Simulation summary

brizziite (sodium metaantimonate); r2SCAN meta-GGA; modulus of elasticity in shear: 42 GPa; Young's modulus: 108 GPa
LuYCo2C2 [Pmmm]; r2SCAN meta-GGA; modulus of elasticity in shear: 66 GPa; Young's modulus: 172 GPa
Ni2Pd9AlTe2 [P4/mmm]; r2SCAN meta-GGA; modulus of elasticity in shear: 46 GPa; Young's modulus: 126 GPa
Na2SrSn [Pmmn]; r2SCAN meta-GGA; modulus of elasticity in shear: 15 GPa; Young's modulus: 36 GPa
Pd3Se [Cmcm]; r2SCAN meta-GGA; modulus of elasticity in shear: 30 GPa; Young's modulus: 81 GPa
Ti3CoB [Pm-3m]; r2SCAN meta-GGA; modulus of elasticity in shear: 80 GPa; Young's modulus: 199 GPa
ZnO (zinc monoxide) [Cmmm]; r2SCAN meta-GGA; modulus of elasticity in shear: 36 GPa; Young's modulus: 100 GPa [expt.: ZnO (P63mc): shear modulus = 45.6 GPa (ceramic, pore-free), Young's modulus = 124 GPa (298 K)]
Zr2Mn3Au [P6_3/mmc]; r2SCAN meta-GGA; modulus of elasticity in shear: 78 GPa; Young's modulus: 190 GPa
Y2CrNiSi4 [Pmmn]; r2SCAN meta-GGA; modulus of elasticity in shear: 69 GPa; Young's modulus: 172 GPa
CoO2H (cobalt(III) oxyhydroxide) [Pbcn]; r2SCAN+rVV10; modulus of elasticity in shear: 166 GPa; Young's modulus: 413 GPa
RbAg(NO3)F [P-6m2]; r2SCAN meta-GGA; modulus of elasticity in shear: 7 GPa; Young's modulus: 20 GPa
Mn3Sn [Pm-3m]; r2SCAN meta-GGA; modulus of elasticity in shear: 52 GPa; Young's modulus: 128 GPa
Pt8ReO4(PO4)(SO4)6 [P2]; r2SCAN meta-GGA; modulus of elasticity in shear: 14 GPa; Young's modulus: 36 GPa
CuV3Se6 [P-1]; r2SCAN meta-GGA; modulus of elasticity in shear: 27 GPa; Young's modulus: 69 GPa
TiMo6Mn [R-3m]; r2SCAN meta-GGA; modulus of elasticity in shear: 94 GPa; Young's modulus: 246 GPa
BaCa2MnPHF4 [R-3m]; r2SCAN meta-GGA; modulus of elasticity in shear: 31 GPa; Young's modulus: 81 GPa
Y10TiB16O3 [P-3m1]; DFT (PBEsol); modulus of elasticity in shear: 153 GPa; Young's modulus: 357 GPa
Cr2Os2O11 [R-3m]; r2SCAN+U+rVV10; modulus of elasticity in shear: 42 GPa; Young's modulus: 101 GPa
Ti2TcO6 [C2/m]; r2SCAN meta-GGA; modulus of elasticity in shear: 63 GPa; Young's modulus: 170 GPa
LiAgSn2F10·2H2O [P1]; r2SCAN meta-GGA; modulus of elasticity in shear: 13 GPa; Young's modulus: 32 GPa
ZrTiO4 (zirconium titanate) [P2/c]; r2SCAN meta-GGA; modulus of elasticity in shear: 47 GPa; Young's modulus: 131 GPa [expt.: ZrTiO4 (alloy, Pbcn): Young's modulus = 161 GPa (impulse excitation on ceramics of several porosities)]
R-Nb2O5 [C2/m]; r2SCAN meta-GGA; modulus of elasticity in shear: 55 GPa; Young's modulus: 148 GPa [expt.: Nb2O5 (P2/m): shear modulus = 58.5 GPa (polycrystal, 295 K, sonic resonance); Nb2O5 (phase not stated): Young's modulus = 150 GPa (ceramic, 293 K, hot pressed, approximate value)]
Mo2O3 [Ia-3]; r2SCAN+U; modulus of elasticity in shear: 60 GPa; Young's modulus: 162 GPa
Ni2Mo3N6 [P6_3/mcm]; r2SCAN meta-GGA; modulus of elasticity in shear: 130 GPa; Young's modulus: 329 GPa